DFT results

Crystal & Symmetry & Case & experiment & Functional & Remark & Result \\
\hline
ordered Zr$_{0.25}$Ti$_{1.75}$C & Pm, no. 6 & - & - & HISS & - & density of states within about 0.4 eV of the Fermi energy 0.473 states/eV per atom \\
RaThN$_2$ & P6$_3$/mmc, no. 194 & neutral radium vacancy, 32-atom supercell & - & r²SCAN+D3(BJ)-ATM & doubtful: the moment doesn't fit the electron count, so bands are partly filled on this k-mesh & M$_{tot}$ per cell 1.899 μ_B; largest single-site spin moment (m$_{max}$) 0.158 μ_B \\
Ba2LaO6Ru & R-3 & - & Ba2LaO6Ru (P-1): ordered moment = 1.96 μB (powder, for Ru, neutron diffraction) & HSE06 & not the ground state & calculated largest spacing between adjacent energy levels near the Fermi level 2.261 eV; calculated occupied-unoccupied gap 2.261 eV; largest single-site spin moment (m$_{max}$) 1.905 μ_B \\
L12 CrPt3 & Pm-3m & Mg substituting for Cr, 1 in 8 & - & HSEsol & doubtful: the cells may be in different spin or electronic states, so their differences needn't come from the stated change & density of states within about 0.4 eV of the Fermi energy 0.728 states/eV per atom; spin polarization P close to the Fermi level 29.78 %; M$_{tot}$ per cell 22.24 μ_B \\
wurtzite ZnSe & P63mc & Pb substituting for Zn, 1 in 18 & - & HSE06 & - & a 4.065 Å; c-axis lattice parameter 6.690 Å; mean dopant–neighbour distance over the 4 closest atoms 2.869 Å; lattice volume change on a per-atom basis 3.217 % \\
BiAt & C2/m & As substituting for Bi (3-fold site), 1 in 12 & - & r²SCAN+D3(BJ) & - & substitutional energy 0.13 eV \\
Y$_2$RhGa$_3$ & P6$_3$/mmc, no. 194 & (10$\bar{1}$0)-oriented surface, slab thickness = 9.4 Å & - & r2SCAN & - & density of states within about 0.2 eV of the Fermi energy 0.433 states/eV per atom \\
VPt$_2$SSe$_5$ & Cm, no. 8 & two-dimensional structure, number of layers: 1 & - & rVV10 & - & net spin moment 0.11 μ_B/atom \\
Ge$_2$C & I$\bar{4}$m2, no. 119 & (100)-oriented surface, slab thickness = 7.0 Å & - & HSE06 & doubtful: it includes the strain energy of another functional's geometry & E$_{surf}$ 1.36 J/m² \\
LiCuZnHfS$_4$ & P222, no. 16 & - & - & RS-DDH & - & calculated band gap 2.56 eV \\
Co5InAl4 & P4/mmm & (110) surface, 6.0 Å film & - & PBEsol & - & avg. NN distance r$_{NN}$ 2.440 Å; z$_{max}$ − z$_{min}$ of the slab's atomic positions 4.762 Å; shortest interatomic distance d$_{min}$ 2.380 Å \\
Y$_8$ZnTe$_4$Se$_3$ & R$\bar{3}$m, no. 166 & neutral native tellurium interstitial, 32-atom supercell & - & LDA & - & density of states within about 0.4 eV of the Fermi energy 0.495 states/eV per atom \\